Simulation summary

We ran HSEsol on the (110) surface of chalcopyrite CuInSe2 in I-42d (6.1 Å film) and found that its computed bandgap is 1.42 eV. In the lab, bulk CuInSe2 (chalcopyrite, I-42d) shows a band gap of 1.04 eV (300 K).
We ran PBEsol+D3 on BiSbTe3 in C2/m, monoclinic and found that its D(E) averaged from about 0.4 eV below to about 0.4 eV above EF is 0.225 states/eV per atom.
When a (11-20) film of K2PtC2 (about 10 Å thick (on the ordered crystal's own axes)) is calculated with TPSS, the conduction band minimum below the vacuum level is 1.48 eV.
We ran GFN1-xTB (tight binding) on B2AsN in P-4m2, tetragonal and found that its volume is 9.6 A^3/atom.
We ran MACE-MPA-0 (machine-learned potential) on K2H6SnO6 in R-3, rhombohedral and found that its volume is 11.3 A^3/atom. Experiment gives it a volume of 10.55 Å³/atom (diffraction).
We ran GGA-PBE on a (001) film of MnB (about 8 Å thick, with Fe for the outermost Mn) and found that its magnetic moment per atom is 0.89 μB per atom.
We ran HSE06@PBE on rock-salt sodium chloride(110) in Fm-3m, cubic (8.0 Å thick film) and found that its computed bandgap is 5.59 eV. When bulk NaCl (cubic, Fm-3m) is measured, the band gap is 8.8 eV.
When magnesium silicon phosphide(10-10) in R-3m, rhombohedral (5.1 Å thick film) is calculated with GGA-PBE, the surface energy per unit area is 0.80 J/m2.